Crystal, Space group, Case, Theory, Calculated energy band gap [eV], measured
SiO2, Pna21, "+3% biaxial strain in the (001) plane, other dimensions held", HSE06@PBE, 7.2, unstrained SiO2 (phase not stated): band gap = 9.0 eV (300 K)
Na6S5O, P31m, +3.6% biaxial strain in the (0001) plane, RPBE, 1.0, -
MnNBr, Cmmm, at 6 GPa, r2SCAN meta-GGA, 0.0, -
GeSiN2O, Cm, -1.2% biaxial strain in the (001) plane, PBE0, 6.3, -
ordered In0.25Ga0.25Al0.5N, P-42m, -, rVV10, 1.6, -
ordered Ga0.5Al0.5As0.25P0.75, Fmm2, +2% uniaxial strain along [010], GW (G0W0 from PBE), 2.0, -
NiV2O6, P-1, -, GGA-PBEsol, 0.6, -
ordered Hf0.25Ti0.75O2, C222, "+2.25% uniaxial strain along [100], other dimensions held", HSE06 hybrid DFT, 3.7, -
ScGaAlN3, I4mm, -2% biaxial strain in the (001) plane, HSE06 hybrid DFT, 1.9, -
hcp Ir, -, -, AM05, 0.0, "Ir (fcc, Fm-3m): band gap = 0 eV (a metal, no gap)"
AlP, F-43m, on the lattice of AlAs, HSE06@PBE, 2.5, unstrained AlP (F-43m): band gap = 2.5 eV
cubic InP, F-43m, "+2% uniaxial strain along [111], other dimensions held", GW (G0W0 from PBE), 1.1, "unstrained InP (sphalerite, F-43m): band gap = 1.35 eV (at Γ)"